Calculated properties

LaIrSi$_{3}$ (space group I4mm, no. 107) by AM05 -> electronic density of states near the Fermi level (within about 0.2 eV) 0.322 states/eV per atom
BaCd$_{2}$P$_{2}$ (space group P$\bar{3}$m1, no. 164), biaxially strained by -0.8% in the (0001) plane by PBE -> directionally averaged hole effective mass (harmonic mean) 0.175 m_e, strain energy 1.191 meV per atom, mean in-plane stress (negative in compression) -0.909 GPa
Ba5Ni4NO13 (space group Pm) by r2SCAN -> largest local magnetic moment (spin contribution) 1.270 Bohr magnetons
HfZrN$_{2}$F$_{2}$ (space group P$\bar{4}$m2, no. 115), uniaxial strain ∥ [110]: +3% by PBEsol -> lowest ω$_{opt}$(Γ) (< 0 if imaginary) 87.78 cm-1, ⟨ε$_{∞}$⟩ 6.490
NbN (space group Fm$\bar{3}$m, no. 225), with the lattice vectors of HfN by PBE+SOC -> C$_{44}$ 64.20 GPa, Poisson's ratio (Voigt–Reuss–Hill average) 0.308, longitudinal acoustic velocity (polycrystalline average) 6.622 km/s, transverse sound velocity v$_{t}$ of the polycrystalline aggregate 3.485 km/s, elastic-constant Debye temperature T$_{D}$ 510.4 K; vs lab value: unstrained NbN (Fm-3m): C44 117 GPa (295 K, neutron scattering), Poisson's ratio 0.26 (sound velocity), Debye temperature 363 K (calorimetric, heat capacity); unstrained NbN (hexagonal epsilon-NbN, P63/mmc): longitudinal speed of sound 8.77 km/s (ceramic, 300 K, ultrasonic interferometry), transverse speed of sound 4.91 km/s (ceramic, 300 K, ultrasonic interferometry)
NiAl2 (space group Fm-3m) by EAM (force field) -> average volume per atom 17 Å³ per atom
Ca$_{2}$NBr (space group R$\bar{3}$m, no. 166), +2.25% (0001) biaxial strain, out-of-plane dimension fixed by PBEsol -> strain energy 9.766 meV per atom, mean in-plane stress (negative in compression) 3.354 GPa
MgZn$_{5}$O$_{6}$ (space group R3, no. 146) by rigid-ion Morse (force field) -> average volume per atom 12 Å³ per atom